DFT results

| compound | symmetry | system | method | remark | result | experiment |
|---|---|---|---|---|---|---|
| MoRu | No. 187 | (0001)-plane biaxial strain: -3.6% | PBE | - | average volume per atom 14.1 Å³ per atom | - |
| 21R-silicon carbide | No. 160 | under +6.75% shear between [112̄0] and [11̄00] | PBEsol | - | computed bandgap energy 1.06 eV | unstrained SiC (21R, R3m): band gap = 2.85 eV (4 K) |
| SrCaNCl | No. 160 | (0001)-plane biaxial strain: +1.2% | PBE | - | lowest q = 0 optical phonon frequency ν_opt (minus sign if imaginary) 103.7 cm⁻¹; mean high-frequency relative permittivity 4.653 | - |
| SnSc₂Te₄ | No. 119 | - | PET-OMAD-S (machine-learned potential) | - | G_VRH 27.38 GPa; Young's modulus (Voigt–Reuss–Hill average) 68.72 GPa; elastic modulus C11 119.8 GPa; elastic modulus C12 14.50 GPa; elastic modulus C13 8.84 GPa; elastic modulus C33 116.6 GPa | - |
| NiCuAl₄ | No. 123 | - | MACE-MPA-0 (machine-learned potential) | - | average volume per atom 15.8 Å³ per atom | - |
| La₄AgAlSn₂ | No. 12 | - | PBEsol | - | D_calc 7.133 g/cc; average nearest-neighbor distance 3.030 Å; lattice parameter along the a axis 7.920 Å; b-axis length 9.479 Å; cell length c 5.755 Å; conventional unit cell angle β 90.50 deg | - |
| LaFe4P12 | Im-3 | +1.5% biaxial strain in the (001) plane | LDA | doubtful | DOS near E_F (about ±0.4 eV) 0.290 states/eV per atom | - |
| Y₂Sc₅AlN₈ | No. 21 | - | r²SCAN | - | hole effective mass m_h* harmonically averaged over directions 0.359 m_e | - |
| ordered Ga₀.₅Al₀.₅As | No. 21 | (010)-plane biaxial strain: +1.5% | PET-OMAD-S (machine-learned potential) | - | strain energy per atom 3.037 meV atom⁻¹; avg. in-plane stress (+ = tension) 1.405 GPa | - |
| NbWSi₄ | No. 12 | - | r²SCAN | doubtful: it includes the strain energy of another functional's geometry | ΔH_f -0.37 eV per atom | - |
| Hf2Zr3Se10 | C2/m | -0.75% uniaxial strain along [010] | PBE | - | strain energy per atom 0.161 meV atom⁻¹; stress along the uniaxial loading direction (positive for tension) -0.562 GPa | - |
| ordered W₀.₅Mo₀.₅Se₂ | No. 187 | +1.5% biaxial (0001) strain at constant perpendicular cell length | GW (G0W0 from PBEsol) | - | computed bandgap energy 1.16 eV | W0.5Mo0.5Se2 (monolayer, P63/mmc): optical gap = 1.57 eV (monolayer, 300 K, photoluminescence) |
| BST50 | No. 123 | (100)-plane biaxial strain: -1.2% | PBEsol | - | lowest q = 0 optical phonon frequency ν_opt (minus sign if imaginary) -165.3 cm⁻¹; mean high-frequency relative permittivity 6.536; static refractive index n(0) averaged over directions 2.557 | Ba0.5Sr0.5TiO3 (alloy, Pm-3m): electronic permittivity = 5.37 (298 K, square of refractive index, film deposited at 0% OMR, refractive index squared), refractive index = 1.97 (film, at 800 nm) |
| BaMgHfZrO6 | Pmmm | - | PBEsol | doubtful | hole effective mass m_h* harmonically averaged over directions 1.377 m_e | - |
| MgO | P4/mmm | - | rev-vdW-DF2 | - | average volume per atom 16.1 Å³ per atom | MgO (Fm-3m): volume = 9.33 Å³/atom (298 K, diffraction) |
| ordered In₀.₅Ga₀.₅Se | No. 187 | in the unit cell of InGaS₂ | PBE+D3(BJ) | - | computed lowest direct band-gap energy E_dir 0.991 eV | - |